Computed values

crystal  space group  system  expt.  method  calculated energy gap [eV]
GePb3C3Sn  R3m  -  -  PBE  0.0
Zr3GeSn2  Cm  -  -  LDA  0.0
CdS  P63mc  -1.5% uniaxial strain along [0001]  unstrained CdS (zincblende, F-43m): band gap 2.53 eV (0 K, direct)  PBEsol  1.0
SnSSe  Cm  +2% biaxial strain parallel to (001), zero out-of-plane strain  SnSSe (alloy, P-3m1): band gap 1.59 eV (nanostructure, diffuse reflectance)  LDA  0.7
Sc2Se2Te  R-3m  -  -  HSE03  1.6
cadmium germanium nitride (CdGeN2)  P3m1  +3% (0001) biaxial strain  -  WC  0.0
β-PbO  Pbcm  +6.75% shear strain between [001] and [100]  unstrained PbO (massicot, Pbcm): band gap 2.8 eV  PBE+D3(BJ)  1.9
SbSBr  Pnma  -1% biaxial strain in the (010) plane  unstrained SbSBr (Pnma): optical gap 2.2 eV (approximate, light absorption)  PBE+D3  1.5
TlScSe2  R-3m  -  -  PBEsol0  1.6
AlZn3Pt3Si  Amm2  -  -  PBE  0.0
cadmium monoantimonide (CdSb)  Pbca  -  band gap 0.45 eV (298 K)  PBEsol  0.0
PbGeSe3  R3m  -  -  PBE  0.0